| Crystal | Space group | System | observed | Method | Remark | Highest-frequency Γ mode without LO–TO splitting [1/cm] |
|---|---|---|---|---|---|---|
| Al4AsP3 | P-43m | - | - | DFT (r2SCAN) | without LO-TO splitting | 429 |
| Ge2ZrTiO6 | No. 25 | - | - | SevenNet-l3i5 (machine-learned potential) | without LO-TO splitting | 769 |
| SrPd2As2 | No. 139 | under an applied pressure of 2 GPa | - | DFT (LDA) | without LO-TO splitting | 236 |
| InAlAs2 | No. 164 | fixed GaAlAs2 cell | - | DFT (PBEsol) | without LO-TO splitting | 320 |
| RbAu | No. 221 | - | - | DFT (PBE) | without LO-TO splitting | 61 |
| YInSiMoS8 | I-4m2 | - | - | PET-MAD-S 1.6 (machine-learned potential) | without LO-TO splitting | 538 |
| WMoS4 | - | two-dimensional structure | - | GFN1-xTB (tight binding) | without LO-TO splitting | 433 |
| GeSi3 | No. 10 | +0.8% biaxial strain parallel to (001) | Si0.75Ge0.25 (diamond-type random alloy, Fd-3m): highest zone-centre phonon = 502 cm⁻¹ (film, 300 K, Raman scattering) | DFT (PBEsol) | without LO-TO splitting | 490 |
| Ga2AsBi | No. 115 | - | - | DFT (PBE) | without LO-TO splitting | 197 |
| cinnabar-type HgTe | - | under an applied pressure of 0.5 GPa | HgTe (zinc blende, F-43m): highest zone-centre phonon = 116 cm⁻¹ (film, 1.5 K, resonant Raman scattering) | DFT (PBEsol) | without LO-TO splitting | 166 |
| InBGaAl2As5 | No. 160 | fixed InBGaAl2P5 cell | - | DFT (PBEsol) | without LO-TO splitting | 675 |
| LaCr2B6 | No. 71 | - | - | SevenNet-l3i5 (machine-learned potential) | without LO-TO splitting | 878 |
| C40 MoSi2 | - | +3.6% biaxial strain parallel to (0001) | unstrained MoSi2 (I4/mmm): highest zone-centre phonon = 440 cm⁻¹ (Raman scattering) | PET-OMAD-S (machine-learned potential) | without LO-TO splitting | 411 |
| LiW3S6 | P-3m1 | - | - | GFN1-xTB (tight binding) | without LO-TO splitting | 393 |
| LaIrSi3 | No. 107 | -3% biaxial strain parallel to (001) | - | DFT (r2SCAN) | without LO-TO splitting | 390 |
| HfZrO4 | - | two-dimensional structure, uniaxial strain εyy = +2%, y in-plane and ⊥ shortest lattice vector | - | DFT (PBEsol) | without LO-TO splitting | 631 |
| AsGa2AlN4 | No. 111 | - | - | SevenNet-l3i5 (machine-learned potential) | without LO-TO splitting | 625 |
| WMoSTe3 | No. 156 | [1-100] axis strained by +2.4%, remaining dimensions unchanged | - | rVV10 | without LO-TO splitting | 363 |
| Ca3SiO | Pm-3m | - | - | PET-MAD-S 1.6 (machine-learned potential) | without LO-TO splitting | 355 |
| CdPbTe2 | P3m1 | - | - | SevenNet-l3i5 (machine-learned potential) | without LO-TO splitting | 135 |
| CuPt-ordered InGaP2 | - | -0.75% biaxial strain parallel to (0001) | unstrained InGaP2 (alloy, F-43m): highest zone-centre phonon = 372 cm⁻¹ (infrared transmission) | MACE-MPA-0+D3(BJ) (machine-learned potential) | without LO-TO splitting | 356 |
| CaCu2P2 | No. 139 | - | - | DFT (PBEsol) | without LO-TO splitting | 377 |
| Nb2S5 | No. 139 | - | - | SevenNet-l3i5 (machine-learned potential) | without LO-TO splitting | 481 |
| TaC | F-43m | - | - | DFT (PBE) | without LO-TO splitting | 623 |